Simulation summary

Task: estimate the LDA result for monoclinic ordered Cd₀.₇₅Zn₀.₂₅Se₀.₇₅S₀.₂₅ [Pm, monoclinic].
Answer: energy of mixing ΔE_mix (reference states: Cd₃ZnSe₄ and Cd₃ZnS₄, both in space group Pmm2) 2.083 meV per atom

Task: estimate the PBE+D3(BJ) result for an As dopant on a Te site (6-fold site) in rhombohedral indium sesquitelluride [R-3m, rhombohedral] (1-in-21 replacement).
Answer: substitution energy 0.81 eV

Q: What does GGA-PBEsol give for the (100) surface of SnPb2CGe2 [I-4m2] (4.2 Å film) (remark: doubtful)?
A: The electron work function is 4.44 eV.

Task: estimate the BLYP result for Ti2TaNbSi2Ge2 [Pmm2] (remark: doubtful: it includes the strain energy of another functional's geometry).
Answer: energy of mixing ΔE_mix (reference states: TiNbSiGe and TiTaSiGe, both in space group Pmmn) -0.218 meV per atom

Q: What does LDA give for the neutral P vacancy (site 4 of 6) in monoclinic Al₁₂AsP₉Sb₂ [Cm, monoclinic] (24-atom supercell) (remark: doubtful)?
A: The net μ_spin per cell is 0.000 μ_B and the highest spin magnetic moment among all atomic sites is 0.000 μ_B.

Task: estimate the GGA-PBEsol result for a neutral native Mo interstitial in ReO3-type molybdic anhydride [Pm-3m, cubic] (32-atom supercell).
Answer: greatest distance moved by any host atom 0.174 Å

Task: estimate the GGA-PBEsol result for an As dopant on a Ge site in cubic C₃GeSi₄ [P-43m, cubic] (1-in-4 replacement).
Answer: density of electronic states g(E) within roughly 0.4 eV on either side of the Fermi level 0.053 states/eV per atom

Task: estimate the GGA-PBEsol result for a neutral H interstitial in Re2C [P63/mmc] (24-atom cell).
Answer: density of electronic states g(E) within roughly 0.4 eV on either side of the Fermi level 0.244 states/eV per atom

Task: estimate the GGA-PBEsol result for trigonal lithium metaniobate.
Answer: density 4.673 g/cm^3, mean nearest-neighbour (NN) spacing 1.917 Å, a 5.133 Å and avg. distance from Nb to its 6 NNs 1.997 Å
In the lab, LiNbO3 (R3c) shows a density of 4.635 g/cm³ (single crystal, near-stoichiometric composition) and a = 5.15, c = 13.863 Å (ferroelectric, single crystal, 298 K).

Q: What does HSE06 give for rhombohedral ordered Mg₀.₅Zn₀.₅O (11-20) [R3m, rhombohedral] (8.2-Å-thick slab)?
A: The calculated band gap is 3.40 eV.
Measurements on Mg0.5Zn0.5O (alloy, P63mc) find a band gap of 4.5 eV (film).

Q: What does PET-MAD-S 1.6+D3(BJ) (machine-learned potential) give for beta-Sn3N4 [P63/m]?
A: The Debye temperature (elastic) is 297.9 K.

Task: estimate the GGA-PBEsol result for a neutral As-on-Ga antisite (site 2 of 4) in monoclinic As₂Ga₄In₃P₅ [Cm, monoclinic] (28-atom supercell, elemental reference states) (remark: doubtful: it includes the strain energy of another functional's geometry).
Answer: E_form 2.22 eV

Q: What does PBE+D4 give for a neutral Se vacancy (site 1 of 2) in Ga4TeSe2S [P3m1] (32-atom cell, from the pure elements) (remark: doubtful: it includes the strain energy of another functional's geometry)?
A: The E_form is 3.03 eV.

Q: What does HSE06@PBE give for orthorhombic As₂Ga₃P (010) [Imm2, orthorhombic] (11.8-Å-thick slab)?
A: The conduction band minimum below the vacuum level is 3.79 eV.

Q: What does r2SCAN+SOC give for the neutral Pt vacancy in orthorhombic NiPtSi₂Ti₂ [Pmn2₁, orthorhombic] (24-atom supercell, elemental reference states) (remark: doubtful: it includes the strain energy of another functional's geometry)?
A: The E_form is 3.07 eV.

Q: What does GGA-PBEsol give for tetragonal Ag₂CoCu (110) [P4mm, tetragonal] (7.7-Å-thick slab)?
A: The surface energy is 1.38 J/m².